Formula	Symmetry	Case	Functional	Remark	Volume [Å³/atom]	measured
TiCoNi₂	P4/mmm, tetragonal	+2% biaxial strain in the (001) plane	WC	-	11.4	-
Co₂ZnSn₄	R-3m, rhombohedral	-	GGA-PBEsol	-	18.7	-
C₆H₈N₂	P2₁/c, monoclinic	-	r2SCAN+D3(BJ)	-	8.5	volume 9.28 Å³/atom (183 K, diffraction)
HfNi₇	P-6m2, hexagonal	-	MACE-MPA-0 (machine-learned potential)	-	11.9	-
ordered AsSbSe₁.₅Te₁.₅	P2/m, monoclinic	-	DFT-LDA	-	26.9	-
Cu3SbSe4	I-42m	-1.5% biaxial strain in the (110) plane	r2SCAN meta-GGA	-	22.3	unstrained Cu3SbSe4 (I-42m): volume 22.59 Å³/atom (diffraction)
LuNb₂Al₄	I4/mmm, tetragonal	-	r2SCAN meta-GGA	-	18.1	-
TlHgF3	Pm-3m	-	GGA-PBEsol	doubtful: two programs disagree under PBEsol	18.5	-
BaNiS₃	P6₃/mmc, hexagonal	-	PET-OMAD-S (machine-learned potential)	-	20.3	-
α-MoB₂	P6/mmm, hexagonal	-	DFT-LDA	-	8.4	volume 8.27 Å³/atom (diffraction)
NpSi₃	P4/mmm, tetragonal	-	BEEF-vdW	-	16.3	-
FeIr3	Pm-3m	+2.25% uniaxial strain along [110]	PET-OMat-S (machine-learned potential)	-	14.1	-
Na3CrH6	C2/m	-1% biaxial strain in the (001) plane	SevenNet-l3i5 (machine-learned potential)	-	11.4	-
Sr₃Lu₄O₉	R3, rhombohedral	-	r2SCAN meta-GGA	-	15.5	-
Al5Ga2P6As	R3m	at 1 GPa	GGA-PBEsol	-	20.5	-
Bi₂S₃	R-3m, rhombohedral	at 2 GPa	vdW-DF	-	25.7	Bi2S3 (Pnma) at ambient pressure: volume 25.35 Å³/atom (diffraction)